First-principles data

With HSE06, we obtain for RuO2 (I4/m, tetragonal) a calculated minimum direct energy gap of 1.05 eV.
With HSE06, we obtain for AgAsO3 (P6322) a calculated minimum direct energy gap of 2.23 eV.
Calculations on WSeS (Pnnm, orthorhombic) with HSE06 yield a calculated minimum direct energy gap of 1.89 eV and a bandgap calculated with spin–orbit coupling (SOC) of 1.43 eV. As measured, WSeS (P3m1) has an optical gap of 1.9 eV (film, 1 layer, 0 K, photoluminescence). As measured, WSeS (alloy, P63/mmc) has an optical gap of 1.77 eV (1 layer, micro-photoluminescence peak).
Calculations on NaBr (F-43m, cubic) with HSE06 yield a calculated minimum direct energy gap of 5.44 eV. Experiment gives NaBr (rock-salt, Fm-3m) a band gap of 7.5 eV (approximate).
Calculations on Mn2O3 (C2/c, monoclinic) with HSE06 yield a calculated minimum direct energy gap of 2.81 eV, a density ρ of 5.09 g/cm³ and an energy relative to the most stable decomposition products of 34 meV/atom. Experimentally, Mn2O3 (bixbyite, Tl2O3 type, Ia-3) has a density of 5.032 g/cm³ (298 K, X-ray density). Experimentally, Mn2O3 (ζ, perovskite, P-1) has a band gap of 0.45 eV (direct).
With r2SCAN+rVV10, we obtain for Bi4Te5 (C2/m) a calculated minimum direct energy gap of 0.42 eV.
With HSE06, we obtain for Mg4Zn3O7 (I4/mmm) a calculated minimum direct energy gap of 4.85 eV.
Calculations on Sr2CuInO4 (P21/c) with HSE06 yield a calculated minimum direct energy gap of 3.33 eV and a bandgap calculated with spin–orbit coupling (SOC) of 3.32 eV.
Calculations on Bi3TaO7 (C2221, orthorhombic) with HSE06 yield a calculated minimum direct energy gap of 3.54 eV, a bandgap calculated with spin–orbit coupling (SOC) of 3.03 eV, a density ρ of 9.36 g/cm³ and an energy relative to the most stable decomposition products of 25 meV/atom. In experiments on Bi3TaO7 (phase not stated), the density is 9.327 g/cm³ (from XRD lattice parameters).
With HSE06, we obtain for TeS (P3221, trigonal) a calculated minimum direct energy gap of 1.46 eV and a bandgap calculated with spin–orbit coupling (SOC) of 1.19 eV.
Calculations on CsZr2(AsO4)3 (R-3c, rhombohedral) with HSE06 yield a calculated minimum direct energy gap of 6.66 eV and a bandgap calculated with spin–orbit coupling (SOC) of 6.66 eV.
With HSE06, we obtain for Ba2SnB6O6S6 (R-3, rhombohedral) a calculated minimum direct energy gap of 3.67 eV and a bandgap calculated with spin–orbit coupling (SOC) of 3.29 eV.
With HSE06, we obtain for CsCuSe2 (Cmcm, orthorhombic) a calculated minimum direct energy gap of 1.67 eV and a bandgap calculated with spin–orbit coupling (SOC) of 1.20 eV.
Calculations on K3TaNb2O9 (P3m1, trigonal) with HSE06 yield a calculated minimum direct energy gap of 3.98 eV, a bandgap calculated with spin–orbit coupling (SOC) of 3.72 eV, a density ρ of 5.41 g/cm³ and an energy relative to the most stable decomposition products of 3 meV/atom.
Calculations on SbAs3Te6 (P21/m, monoclinic) with HSE06 yield a calculated minimum direct energy gap of 0.77 eV and a bandgap calculated with spin–orbit coupling (SOC) of 0.54 eV.
Calculations on LaBi3TeO8 (Cm, monoclinic) with HSE06 yield a calculated minimum direct energy gap of 2.64 eV.